Calculated properties

Crystal, Space group, Case, experiment, Functional, Remark, Top optical phonon [cm-1]
rock-salt CaSe, Fm-3m, -, "highest zone-centre phonon 168 cm⁻¹ (single crystal, infrared reflection)", PBE, without LO-TO splitting, 170
FeCo2Pd, Pmm2, -, -, EAM (force field), without LO-TO splitting, 280
TlAlPAs, P3m1, -, -, MACE-MPA-0 (machine-learned potential), without LO-TO splitting, 351
cubic K2SnBr6, Fm-3m, -1% biaxial strain in the (110) plane, -, PET-MAD-S 1.6 (machine-learned potential), without LO-TO splitting, 219
TaAl, P-6m2, -, -, PET-OMat-S (machine-learned potential), without LO-TO splitting, 357
Pt2Si3, P6_3/mmc, -2.25% biaxial strain in the (0001) plane, -, PBE, without LO-TO splitting, 356
6H-SiC, P6_3mc, -, "SiC (3-layer polytype, F-43m): highest zone-centre phonon 795 cm⁻¹ (Raman)", PBE, without LO-TO splitting, 921
InP, P6_3mc, on the lattice of InAs, "unstrained InP (zinc blende, F-43m): highest zone-centre phonon 302 cm⁻¹ (confocal micro-Raman)", PBEsol, without LO-TO splitting, 284
TiPtSi, Pnma, -, -, PBEsol, without LO-TO splitting, 451
SiO2, P6422, -, SiO2 (P42/mnm): highest zone-centre phonon 966.2 cm⁻¹ (Raman), PET-OMat-S (machine-learned potential), without LO-TO splitting, 1167
ordered Si0.5Ge0.5, Pmma, "+3.6% uniaxial strain along [001], other dimensions held", "Si0.5Ge0.5 (diamond-type random alloy, Fd-3m): highest zone-centre phonon 490 cm⁻¹ (film, 300 K, Raman scattering)", PET-MAD-S 1.6 (machine-learned potential), without LO-TO splitting, 460
In3GaN3As, P3m1, +3% shear strain between [0001] and [11-20], -, PBEsol, without LO-TO splitting, 538
FeSi-type CoSi, -, +1.5% biaxial strain in the (111) plane, "unstrained CoSi (B20 cubic, P213): highest zone-centre phonon 423.4 cm⁻¹ (single crystal, 40 K, inelastic neutron scattering)", PBEsol, without LO-TO splitting, 446
GaB5N3As3, Cm, -, -, PET-OMAD-S (machine-learned potential), without LO-TO splitting, 906
MgZn4CdTe6, C2, -, -, MACE-MPA-0 (machine-learned potential), without LO-TO splitting, 238
rock-salt NaBr, Fm-3m, -, "NaBr (Fm-3m): highest zone-centre phonon 135 cm⁻¹ (film, far-infrared transmission)", PBEsol, without LO-TO splitting, 137
BaHfZn2, P4/mmm, "+2% uniaxial strain along [110], other dimensions held", -, PBEsol, without LO-TO splitting, 151
ordered CdSe0.8Te0.2, I-4m2, -, -, PET-OMat-S (machine-learned potential), without LO-TO splitting, 181
BO2N, -, 2D sheet, -, PBEsol, without LO-TO splitting, 1324
CuZn2O3, C2, -, -, SevenNet-l3i5 (machine-learned potential), without LO-TO splitting, 495
In2GaAlO6, P-6m2, "+2% biaxial strain in the (0001) plane, other dimensions held", -, MACE-MPA-0 (machine-learned potential), without LO-TO splitting, 664
K2BrI, P4/mmm, -, -, PET-MAD-S 1.6 (machine-learned potential), without LO-TO splitting, 140
Al2NP, P3m1, at 15 GPa, -, PBE, without LO-TO splitting, 704
RbI, P6_3/mmc, "at 1 GPa, started as P63/mmc", "RbI (Fm-3m): highest zone-centre phonon 76 cm⁻¹ (film, far-infrared transmission)", PBE, without LO-TO splitting, 96